Calculated properties

| Crystal | Symmetry | Theory | Result | observed |
|---|---|---|---|---|
| LaMg4Al2 | Cmmm | r²SCAN | unscreened Drude plasma energy 4.66 eV; minimum unscreened ħω_p over polarizations 4.55 eV; lowest plasmon energy ħω_pl 11.92 eV; quasi-static Q_LSPR (−ε1/ε2) at 633 nm 0.54; fraction of incident sunlight absorbed by an opaque specimen 33 %; visible light transmittance of a 10 nm film 18 % | - |
| C6H13NO3 | P-1 | r²SCAN+rVV10 | elastic stiffness constant C44 8.3 GPa; elastic stiffness constant C55 7.3 GPa; elastic stiffness constant C66 10.1 GPa; elastic stiffness constant C14 -2.4 GPa; elastic stiffness constant C15 -0.4 GPa; elastic stiffness constant C16 2.7 GPa | - |
| La3Ag9Al2 | Immm | r²SCAN | n(Al 3p) per atom summed over filled states 2.5; barycentre of the filled part of the Al 3p band referenced to the Fermi energy -2.71 eV | - |
| AcAlNpO6 | P312 | HSE | calculated direct band gap 3.69 eV | - |
| Ti2Ni2GaSb | I-42d | r²SCAN | bulk modulus divided by modulus of rigidity 1.74; longitudinal elastic wave velocity (vl) 6.02 km s⁻¹; transverse wave speed cT 3.43 km s⁻¹; Debye velocity 3.82 km s⁻¹; Debye temp. 450 K; minimal lattice thermal conductivity (k_min) 1.1 W/m-K | - |
| Ir11Zn6B6 | Pmmm | r²SCAN | average net Bader charge per Ir atom -0.48 e; average net Bader charge per Zn atom 0.69 e; average net Bader charge per B atom 0.20 e | - |
| La4Pd12As | Im-3m | r²SCAN | volume per atom 19 Å^3/atom | - |
| Ra2MoO3F4 | Cc | r²SCAN | electric field gradient (EFG) Vzz at molybdenum nuclei 5.74 ×10²¹ V/m²; (Vxx − Vyy)/Vzz at the Mo site 0.16; Mo quadrupolar coupling constant CQ (absolute value) 3.06 MHz; highest NQR transition frequency for Mo 0.912 MHz | - |
| La8Si5Bi | I-4 | r²SCAN | real part of the relative permittivity at 633 nm 5.8; imaginary part of the dielectric function at 633 nm 14 | - |
| Zr5Sb3 | Pnma | r²SCAN | calculated electronic band gap 0.0 eV | Zr5Sb3 (P63/mcm): band gap = 0 eV (a metal, no gap) |
| tetragonal rubidium hexabromotellurate | - | r²SCAN+rVV10 | average net Bader charge per Rb atom 0.87 e; average net Bader charge per Te atom 1.42 e; average net Bader charge per Br atom -0.53 e | - |
| Ni3Al2 | Fdd2 | r²SCAN | average net Bader charge per Ni atom -1.23 e; average net Bader charge per Al atom 1.85 e | - |